DFT results

| compound | symmetry | case | functional | remark | result | measured |
|---|---|---|---|---|---|---|
| rhombohedral Li₂Zn | R3m | (11-20) slab, d_slab = 5.7 Å | PBE+D4 | - | work function φ 2.89 eV | - |
| nickel gallium sulfide | - | 2D form | r²SCAN | - | electron affinity χ 3.71 eV | - |
| ordered W₀.₅Mo₀.₅Si₂ | - | (010)-oriented slab, ~8 Å thick ({001} of the parent tetragonal lattice), outermost Si replaced by Ge | GGA-PBE | - | avg. NN distance r_NN 2.624 Å; z_max − z_min of the atomic positions 6.764 Å; distance from a substituent to the closest unsubstituted atom of the slab 2.704 Å | - |
| C15 NbCo₂ | - | - | GGA-PBEsol | - | average DOS within approximately ±0.4 eV of the Fermi level 1.567 states/eV per atom; spin polarization around the Fermi energy -6.09 % | - |
| ilmenite-type magnesium metagermanate | - | - | GW (G₀W₀@PBE) | - | theoretical bandgap 5.83 eV | MgGeO3 (Pbca): optical gap 5.68 eV (polycrystal, 295 K, diffuse reflectance) |
| beta-strontium disilicide | - | (100) slab, d_slab = 6.6 Å | r²SCAN | - | work function φ 3.42 eV | - |
| orthorhombic V₂SnMoO₈ | Immm | - | DFT-LDA | - | atomic volume 10.6 Å³/atom | - |
| trigonal InGaSSe | P3m1 | 2D form, 4L | PBE+D3(BJ) | - | avg. NN distance r_NN 2.513 Å; z_max − z_min of the atomic positions 29.18 Å; average interlayer distance d 8.045 Å | - |
| orthorhombic ordered Hf₀.₆Zr₀.₄N | Immm | (010) slab, d_slab = 6.8 Å | GGA-PBEsol | - | average DOS within approximately ±0.2 eV of the Fermi level 0.413 states/eV per atom | - |
| Pt4Se5Te3 | P3m1 | neutral Te-on-Pt antisite (site 1 of 4), 36-atom cell, from the pure elements | PET-OMat-S (machine-learned potential) | doubtful: it includes the strain energy of another functional's geometry | defect formation enthalpy ΔH_f 2.18 eV | - |
| GeSi2 | C2/m | - | SevenNet-0 (machine-learned potential) | - | E_f -0.01 eV/atom | - |
| NiCoB2 | P21/m | (001) surface, 10.7 Å film | r²SCAN | - | surface energy γ 2.42 J/m2 | - |
| beta-germanium nitride | - | C_{N} (site 2 of 2), 1-in-16 replacement | mBJ | doubtful | theoretical max. energy gap near E_F 2.634 eV | - |
| orthorhombic Ti₄CN₃ | Pmmm | - | GGA-PBEsol | - | average DOS within approximately ±0.4 eV of the Fermi level 0.362 states/eV per atom | - |
| tetragonal ordered Ta₀.₅Nb₀.₅C | P4/mmm | (110) slab, d_slab = 8.9 Å | WC | doubtful: it includes the strain energy of another functional's geometry | surface energy γ 1.76 J/m2 | - |
| orthorhombic SrCaSi | Pnma | (001) slab, d_slab = 4.5 Å | GGA-PBE | doubtful: it includes the strain energy of another functional's geometry | surface energy γ 0.61 J/m2 | - |
| monoclinic WReS₂Te₂ | Pm | - | PET-OMat-S (machine-learned potential) | doubtful: it includes the strain energy of another functional's geometry | E_f -0.21 eV/atom | - |
| α-MoO3 | Pnma | sheet, 2 layers | rev-vdW-DF2 | - | ionisation energy 8.67 eV | MoO3 (Pnma): ionisation energy 9.5 eV |
| tetragonal PbSiGe₂ | P-4m2 | - | GGA-PBE | - | average DOS within approximately ±0.4 eV of the Fermi level 0.144 states/eV per atom | - |
| monoclinic Sn₂GeSiO₈ | C2/m | - | DFT-LDA | - | lattice constant a 8.995 Å; lattice constant b 5.985 Å; cell length c 4.518 Å | - |
| trigonal LiTi₃S₆ | P-3m1 | - | PBE+D3(BJ) | - | lattice constant a 3.366 Å; cell length c 17.15 Å | - |
| rhombohedral Hf₅CN₄ | R-3m | - | DFT-LDA | - | lattice constant a 3.178 Å; cell length c 38.78 Å | - |
| orthorhombic PtNiGe₂ | Pmc2₁ | (010) slab, d_slab = 6.1 Å | GGA-PBE | - | average DOS within approximately ±0.2 eV of the Fermi level 0.620 states/eV per atom | - |
| rhombohedral Sc₂In₃Al₂N₇ | R3m | O_{N} (site 2 of 7), 14.3% O doping | r²SCAN | doubtful: the result may have an error that comes from the set-up or the analysis | mean distance between the dopant and its 6 nearest neighbours 2.363 Å | - |